First-principles data

Crystal	Space group	Case	Functional	Remark	ω_max(Γ) [cm⁻¹]	experiment
rock-salt SrO	Fm-3m	at 10 GPa	rigid-ion Morse (force field)	without LO-TO splitting	371	SrO (Fm-3m) at ambient pressure: highest zone-centre phonon 224 cm⁻¹
TiCrC2	P4/mmm	-	MACE-MPA-0 (machine-learned potential)	not the ground state; without LO-TO splitting	550	-
trigonal ordered CdS0.5Se0.5	P3m1, trigonal	+1.5% axial strain in the [0001] direction	GGA-PBE	without LO-TO splitting	244	-
tetragonal PdS	P4_2/mmc, tetragonal	at the lattice parameters of PtS	PET-OMat-S (machine-learned potential)	without LO-TO splitting	396	unstrained PdS (tetragonal PdS, P42/m): highest zone-centre phonon 400.1 cm⁻¹ (ceramic, 10 K, Raman scattering)
TiPtSi	F-43m	-0.8% biaxial strain in the (001) plane	GGA-PBE	without LO-TO splitting	290	-
trigonal MgCd2S2Se	P3m1, trigonal	-	GGA-PBEsol	without LO-TO splitting	342	-
trigonal TiS2	P-3m1, trigonal	-	PBE+D3(BJ)	without LO-TO splitting	384	-
tetragonal LaAuAl3	I4mm, tetragonal	P = 1.5 GPa	GGA-PBEsol	without LO-TO splitting	358	-
cubic PtLiSi	F-43m, cubic	under biaxial strain of +1% in the (001) plane	MACE-MPA-0 (machine-learned potential)	without LO-TO splitting	433	-
orthorhombic W2MoO9	Cmmm, orthorhombic	-	PET-OMAD-S (machine-learned potential)	without LO-TO splitting	946	-
BCT-ZnO	-	P = 6 GPa	LDA	without LO-TO splitting	638	ZnO (P63mc) at ambient pressure: highest zone-centre phonon 551.7 cm⁻¹ (single crystal, 10 K, inelastic neutron scattering)
rhombohedral Mg2TiHfO6	R3, rhombohedral	at the lattice parameters of Mg2TiGeO6	GGA-PBEsol	without LO-TO splitting	741	-
rhombohedral ordered In0.5Ga0.5N	R3m, rhombohedral	-	GGA-PBE	without LO-TO splitting	615	-
tetragonal LiLaIn6	P4/mmm, tetragonal	+1% axial strain in the [110] direction	GGA-PBEsol	doubtful: the k-mesh, or the interpolation on it, may be too coarse; without LO-TO splitting	223	-
ZrSi5N8	I-4	-	GFN1-xTB (tight binding)	without LO-TO splitting	839	-
rhombohedral LuAlO3	R3c, rhombohedral	biaxially strained by +1.6% in the (0001) plane, cell otherwise fixed	GGA-PBEsol	without LO-TO splitting	706	-
Ge5Sn7	P3m1	-	GFN1-xTB (tight binding)	without LO-TO splitting	238	-
rhombohedral AuPO2	R-3m, rhombohedral	-	PET-OMat-S (machine-learned potential)	without LO-TO splitting	500	-
tetragonal TaRe2	I4/mmm, tetragonal	-	PET-OMat-S (machine-learned potential)	without LO-TO splitting	194	-
trigonal LaBiIn2O6	P-3m1, trigonal	-	MACE-MPA-0 (machine-learned potential)	without LO-TO splitting	580	-
CdCl2	-	sheet	LDA	without LO-TO splitting	242	-
zinc-blende InAs	F-43m	-1.6% biaxial strain in the (001) plane	GFN1-xTB (tight binding)	without LO-TO splitting	234	unstrained InAs (zincblende, F-43m): highest zone-centre phonon 217.4 cm⁻¹ (300 K, polarized micro-Raman)
orthorhombic Pb2ZrNbO6	Pmm2, orthorhombic	-	SevenNet-0 (machine-learned potential)	without LO-TO splitting	588	-
1T-NbSe2	P-3m1, trigonal	under biaxial strain of -1% in the (0001) plane	GFN1-xTB (tight binding)	without LO-TO splitting	280	-
Cs2SnI6 double perovskite	-	-	WC	without LO-TO splitting	163	-
trigonal ordered Mg0.5Cd0.5Se	P3m1, trigonal	at the lattice parameters of MgCdS2	PET-MAD-S 1.6 (machine-learned potential)	without LO-TO splitting	336	-
tetragonal Na2HfVO4	P4/mmm, tetragonal	-	PET-OMat-S (machine-learned potential)	without LO-TO splitting	544	-
orthorhombic Mn2Fe5Co	Amm2, orthorhombic	-	MEAM (force field)	without LO-TO splitting	291	-
orthorhombic Ti2PtNiSi2	Pmn2_1, orthorhombic	-	SevenNet-l3i5 (machine-learned potential)	without LO-TO splitting	413	-
tetragonal Cd2HgSSe2	I-4m2, tetragonal	-	SevenNet-l3i5 (machine-learned potential)	without LO-TO splitting	232	-
rhombohedral InGaO3	R-3, rhombohedral	under biaxial strain of -1% in the (0001) plane	SevenNet-l3i5+D3(BJ) (machine-learned potential)	without LO-TO splitting	643	-
LiOH	R3m	-1.5% uniaxial strain along [0001]	GGA-PBEsol	without LO-TO splitting	3537	unstrained LiOH (P4/nmm): highest zone-centre phonon 3678 cm⁻¹ (powder, infrared absorption)